DFT results

C1 F1 K1 O3 Sr1 (P-6m2) by HSE06@PBE -> calculated minimum direct band gap 5.998 eV [measured: optical gap 6.36 eV (single crystal, UV transmission cut-off wavelength)]
LaYAlGaO6 (R3), +3% biaxial strain in the (0001) plane, other dimensions held by SevenNet-0+D3(BJ) (machine-learned potential) -> energy difference ΔE with respect to the unstrained lattice 26.26 meV per atom, mean in-plane stress σ_∥ (positive = tensile) 11.98 GPa
orthorhombic tridymite (SiO2) (C2221), under uniaxial strain of +1.2% in the [100] direction by Tersoff (force field) -> energy difference ΔE with respect to the unstrained lattice 0.512 meV per atom, σ_uniaxial (tensile > 0) 0.870 GPa
WMo3O12, sheet, +2% uniaxial strain in its plane, at right angles to a shortest lattice vector, other dimensions held by PBEsol -> energy difference ΔE with respect to the unstrained lattice 3.611 meV per atom, uniaxial stress as force per unit width (positive for tension) 3.903 N/m
Co3 Fe5 Mn2 (P4/mmm), keeping the Fe5Co3Pt2 lattice by PBEsol -> calculated band gap 0.0 eV
Ge1 O6 Si2 (C2), under uniaxial strain of -0.8% in the [001] direction by PBE -> calculated band gap 4.6 eV
WTi2VO8 (C222), +2.4% uniaxial strain along [010] by PBE -> net magnetic moment μ 0.2 μ_B/atom
Fe1 Li3 N2 (Ibam), pressure: 4 GPa by PBE -> D(E) averaged from about 0.4 eV below to about 0.4 eV above E_F 0.342 states/eV per atom, spin polarisation near the Fermi level -38.78 %, largest atomic spin magnetic moment 0.707 μB
cubic LaAlO3 (Pm-3m) by HSE06 -> calculated band gap 4.8 eV [measured: LaAlO3 (amorphous): band gap 5.6 eV]
Bi1 Te2 Tl1 (R-3m) by PBE -> bulk modulus K 28 GPa
Sn2GeSi (P3m1), -0.75% biaxial strain in the (0001) plane by PBE -> out-of-plane strain normal to (0001) 0.286 %
ordered MgS0.5Se0.5 (P4/mmm), under uniaxial strain of +0.75% in the [110] direction by HSE06@PBE -> calculated minimum direct band gap 3.205 eV
As1 Cl1 N2 Zr1 (I-4m2) by PBEsol -> ρ_calc 4.693 g/cm3, nearest-neighbor distance averaged over all atoms 2.121 Å, cell parameter a 3.723 Å, mean As-site bond distance (CN = 2) 1.958 Å
B1 Br3 Ca3 N2 (R32), under biaxial strain of +1% in the (0001) plane by PET-MAD-S 1.6 (machine-learned potential) -> energy difference ΔE with respect to the unstrained lattice 0.710 meV per atom, mean in-plane stress σ_∥ (positive = tensile) 0.445 GPa
Cu1 I1 In1 P1 (I212121) by PBE -> largest I–ligand distance in the first coordination shell 3.048 Å
ordered Sn0.5Ge0.5S (Cmc21) by r2SCAN -> CBM effective mass 0.28 m0
Bi2 Sb1 Sc1 Se6 (R3m) by PET-OMAD-S+D3(BJ) (machine-learned potential) -> C44 31.87 GPa
Ge2 Hf1 O8 V1 (C222) by PBE -> formation enthalpy -2.2 eV/atom
ordered Sn0.2Ge0.8Te (I4/mmm), pressure: 4 GPa by PBE -> cell parameter a 4.215 Å, lattice constant c 29.74 Å, ρ_calc 6.584 g/cm3, nearest-neighbor distance averaged over all atoms 2.926 Å, minimum first-shell distance around Te 2.900 Å, largest Te–ligand distance in the first coordination shell 3.074 Å
Hf3ZrO8 (C2/m) by PBE -> directionally averaged hole effective mass (harmonic mean) 2.010 m0
Hf2 N7 Ti5 (C2/m), ordered C2/m structure with 43% unlike-atom pairs by r2SCAN -> volume per atom 10 Å³ per atom
Si5 Sn1 (Imm2), under biaxial strain of -2% in the (001) plane by PET-OMAD-S (machine-learned potential) (remark: without LO-TO splitting) -> top zone-centre optical mode 500 1/cm
ordered Ge0.1875Si0.8125 (Cm), under biaxial strain of +1.6% in the (001) plane by Tersoff (force field) -> volume per atom 21 Å³ per atom
Au1 Sb1 Sn8 (C222), pressure: 2 GPa by r2SCAN -> volume per atom 27 Å³ per atom
C2 Co13 Tm1 Y2 (P6/mmm) by PBE -> formation enthalpy -0.2 eV/atom
rock salt RbI (Fm-3m), pressure: 0.5 GPa by PBE -> volume per atom 50 Å³ per atom [measured: RbI (Fm-3m) at ambient pressure: volume 49.21 Å³/atom (diffraction)]
Au2 S4 Si1 Zn1 (I-42m), pressure: 4 GPa by PBEsol -> volume per atom 19 Å³ per atom
Cd1 Ga2 S4 (Fd-3m) by SCAN -> volume per atom 20 Å³ per atom [measured: Cd1 Ga2 S4 (I-4): volume 22.37 Å³/atom (diffraction)]
Mo1 O6 Te1 (P4/mbm) by r2SCAN (remark: doubtful) -> CBM effective mass 0.21 m0
C2 Si1 Ti1 (P3m1), ε_biax = +2% in the (0001) plane, all other strains zero by PBE0 -> calculated band gap 2.4 eV
Ge1 O3 Pb1 (R32) by HSE06@PBE -> calculated band gap 2.0 eV [measured: Ge1 O3 Pb1 (phase not stated): optical gap 3.94 eV (powder, nanostructure, flower-like microstructures of nanorods 100-300 nm wide, optical absorption edge)]
NaCl-type HfC, under biaxial strain of -1% in the (110) plane by WC -> D(E) averaged from about 0.2 eV below to about 0.2 eV above E_F 0.144 states/eV per atom